Within r²SCAN, orthorhombic CoBe4C (Cmcm) (remark: the magnetic order is undecided) is found to have a largest atomic moment of 1.04 μB, a magnetisation of 0.23 T, a size of the spin polarisation at Fermi level of 6 % and a lead of parallel spins over the best other order of 0.0 meV per magnetic atom.

Within r²SCAN, tetragonal ZnPS3 (P42) is found to have a density of 2.24 g/cm³ and a cohesive energy of 3.19 eV/atom. Experimentally, ZnPS3 (monoclinic, C2/m) has a density of 3.207 g/cm³ (calculated from lattice parameters, X-ray).

Within r²SCAN+rVV10, Rb5Au3S4 (C2) is found to have a volume of 34.9 Å³/atom.

NH3Br (Cm) was studied in r²SCAN+D4, where its volume equals 17.4 Å³/atom.

Sr2BeP2 (Ibam) was studied in LAK, where its volume equals 23.6 Å³/atom.

monoclinic tricalcium tellurate (P21/c) was studied in GGA-PBE, where its density equals 4.26 g/cm³, its energy above competing phases equals 20 meV/atom and its cohesive energy equals 5.06 eV/atom.

brucite-type nickel dihydroxide was studied in HSE06, where its calculated least direct gap equals 4.55 eV and its density equals 3.86 g/cm³. When Ni(OH)2 (P-3m1) is measured, the band gap is 3.5 eV (powder, UV-Vis diffuse reflectance edge) and the density is 3.946 g/cm³ (β).

Within HSE06, hexagonal lutetium orthoaluminate (P63cm) is found to have a net moment of 0.00 μB/atom.

Within r²SCAN, monoclinic Ca2H(BH4)3 (Pm) is found to have an energy of formation of -0.40 eV/atom.

Cs2ZnBrF3 (Pnma) was studied in r²SCAN+rVV10, where its calculated band gap equals 5.02 eV.

Within r²SCAN, cubic IrPtAl2 (Fm-3m) is found to have a density of 13.13 g/cm³, a cohesive energy of 5.93 eV/atom and a states at Fermi level of 0.591 per eV per atom.

cubic Na2Ca2(O2)3 (I213) was studied in r²SCAN, where its density equals 2.16 g/cm³ and its cohesive energy equals 3.90 eV/atom.

monoclinic FeGeO3(OH) (Pm) was studied in r²SCAN+U, where its calculated band gap equals 2.69 eV.

rhombohedral LuInIr2S6 (R3) was studied in r²SCAN, where its net moment equals 0.00 μB/atom.

orthorhombic ZrMo2Ni2B4 (Immm) was studied in r²SCAN, where its calculated band gap equals 0.00 eV.

Within r²SCAN, rhombohedral copper aluminum sulfide (R3m) is found to have a volume of 16.6 Å³/atom. Experiment gives CuAlS2 (I-42d) a volume of 18.38 Å³/atom (diffraction).

Within r²SCAN, monoclinic CuMnF4 (P21/c) is found to have a volume of 12.2 Å³/atom.

The (001) surface of Ta2NbAu (P42/mmc) was studied in r²SCAN, where its surface energy equals 2.50 J/m2.

Within r²SCAN+rVV10, (H3O)4K3Li(SO4)4 (P1) is found to have a calculated least direct gap of 6.03 eV.

PbF3 (P1) was studied in r²SCAN+rVV10, where its net moment equals 0.00 μB/atom.

Within r²SCAN, monoclinic magnesium aluminum oxide (P2/c) is found to have a shear modulus of 102 GPa and a Young's modulus of 253 GPa. When MgAl2O4 (Fd-3m) is measured, the Young's modulus is 273 GPa (ceramic). When MgAl2O4 (cubic, Fd-3m) is measured, the shear modulus is 108.5 GPa.

Ba2HgPb (Fm-3m) was studied in r²SCAN, where its density equals 7.40 g/cm³, its energy above competing phases equals -45 meV/atom, its cohesive energy equals 2.58 eV/atom and its states at Fermi level equals 0.028 per eV per atom.

trigonal PdPt2S6 (P-31m) was studied in HSE06, where its calculated least direct gap equals 0.64 eV.

half-Heusler TiPtGe (F-43m) was studied in GGA-PBE, where its net moment equals 0.00 μB/atom.